At the PET-OMAD-S (machine-learned potential) level, Hf$_{10}$PdPt (space group #12) shows a volume per atom of 20.2 A^3/atom.

At the CHGNet 0.3.0 (machine-learned potential) level, Sr2YVO6 (space group P21/c) (at 8 GPa) shows a volume per atom of 12.9 A^3/atom.

According to DFT (PBEsol), TlTiSe$_2$ (space group #15) has a volume per atom of 27.7 A^3/atom.

At the DFT (PBEsol) level, CaCuFeGe$_2$ (space group #119) (biaxially strained by +2.4% in the (001) plane) (remark: not the ground state) shows a volume per atom of 17.3 A^3/atom.

As measured, MoPt2 (Immm) at ambient pressure has a volume of 15.06 Å³/atom (diffraction). At the HSE12s level, MoPt$_2$ (space group #71) (at 12 gigapascals) shows a volume per atom of 14.3 A^3/atom.

At the MACE-MPA-0 (machine-learned potential) level, ZrSn$_2$O$_6$ (space group #162) shows a volume per atom of 12.7 A^3/atom.

At the PET-OMat-S (machine-learned potential) level, Ta$_3$Ru$_4$Zn (space group #166) shows a volume per atom of 15.4 A^3/atom.

According to r²SCAN+D3(BJ), Ti$_2$N$_2$S (space group #164) has a volume per atom of 11.9 A^3/atom.

Measurements on unstrained Ag2GeS3 (Cmc21) find a volume of 22.06 Å³/atom (diffraction). At the DFT (r2SCAN) level, Ag$_2$GeS$_3$ (space group #36) (biaxially strained by +2.4% in the (100) plane) shows a volume per atom of 22.6 A^3/atom.

According to DFT (PBEsol), SrSe4 (space group C2/c) has a volume per atom of 25.4 A^3/atom.

According to DFT (PBEsol), NbV3Co4Si4 (space group Pm) has a volume per atom of 12.0 A^3/atom.

Measurements on unstrained Cs2NaYBr6 (Fm-3m) find a volume of 36.12 Å³/atom (diffraction). According to PET-OMat-S (machine-learned potential), elpasolite Cs2NaYBr6 (space group Fm-3m) (+1.6% biaxial strain in the (001) plane) has a volume per atom of 38.9 A^3/atom.

In experiments on unstrained InVO4 (Cmcm), the volume is 13.53 Å³/atom (diffraction). At the DFT (r2SCAN) level, wolframite-type InVO4 (space group P2/c) (+1% biaxial strain in the (100) plane) shows a volume per atom of 11.1 A^3/atom.

At the DFT (r2SCAN) level, Zn$_2$Sn$_2$GeO$_8$ (space group #12) shows a volume per atom of 12.5 A^3/atom.

According to hybrid DFT (HSE06), double perovskite LiLa$_2$NbO$_6$ (biaxially strained by -1.2% in the (001) plane) has a volume per atom of 12.7 A^3/atom.

According to DFT (r2SCAN), VMnFeMg (space group #129) (remark: doubtful) has a volume per atom of 15.1 A^3/atom.